Calculated properties

Calculations on BaLaSb (I4/mmm) with PET-OMat-S (machine-learned potential) yield a V/N of 38.9 A^3/atom. With MACE-MPA-0 (machine-learned potential), we obtain for Ni2B (I4/mmm) a V/N of 9.4 A^3/atom. When Ni2B (I4/mcm) is measured, the volume is 8.82 Å³/atom (diffraction). Calculations on IrRhPt4Al8 (P2/m) with DFT (r2SCAN) yield a V/N of 15.1 A^3/atom. Calculations on Ba2CdAsBi (Cmc2_1) with DFT (PBEsol) yield a V/N of 34.7 A^3/atom. With DFT (PBEsol), we obtain for NbW5Ga2 (P-4m2) a V/N of 15.4 A^3/atom. With DFT (PBEsol), we obtain for SrCaPb2Te4 (P2/m) a V/N of 33.8 A^3/atom. With MACE-MPA-0 (machine-learned potential), we obtain for Zr2VN2 (C2/m) a V/N of 13.1 A^3/atom. With PET-OMat-S (machine-learned potential), we obtain for Ba2SnIn (Cm) a V/N of 46.9 A^3/atom. With r²SCAN+D3(BJ), we obtain for NbWS2Se2 (C2/m) a V/N of 20.1 A^3/atom. Calculations on Y3Rh2Au3 (P-62m) with DFT (PBEsol) yield a V/N of 20.1 A^3/atom. With r²SCAN+rVV10, we obtain for Ni3GaTe2 (P6_3/mmc) a V/N of 18.1 A^3/atom. Calculations on LiFeAl2O6 (C2/m) with DFT (r2SCAN) (remark: not the ground state) yield a V/N of 10.0 A^3/atom. Calculations on SrCuZn (P-62m) with DFT (PBEsol) yield a V/N of 21.4 A^3/atom. Calculations on Ag8SbAs2 (C2/m) with DFT (r2SCAN) yield a V/N of 19.7 A^3/atom. Calculations on RbAgAu2Se2 (C2/m) with DFT (r2SCAN) yield a V/N of 30.1 A^3/atom. With r²SCAN+D3(BJ), we obtain for Hf3TaS2Te5Se (Pm) a V/N of 27.3 A^3/atom. Calculations on TiSbTe (Immm) with PET-MAD-S 1.6 (machine-learned potential) yield a V/N of 23.5 A^3/atom. Calculations on Zr2Cu2SiGeAs2 (P-4m2) with PET-OMat-S (machine-learned potential) yield a V/N of 16.5 A^3/atom. Calculations on Ba3Sr2Pt (Immm) with SevenNet-l3i5 (machine-learned potential) yield a V/N of 54.6 A^3/atom. Calculations on beta-bismuth trifluoride with DFT (r2SCAN) yield a V/N of 13.9 A^3/atom. Experimentally, BiF3 (Fm-3m) has a volume of 12.09 Å³/atom (295 K, diffraction). Calculations on EuCu2Al (C2/m) with PET-OMat-S (machine-learned potential) yield a V/N of 19.9 A^3/atom. With DFT (PBEsol), we obtain for Be2Ge2PSbAs2 (P1) a V/N of 20.2 A^3/atom. Calculations on V2WB6 (P6/mmm) with MACE-MPA-0 (machine-learned potential) yield a V/N of 8.1 A^3/atom. Calculations on Zr2TaSi2 (P4/mbm) with LAK yield a V/N of 18.1 A^3/atom.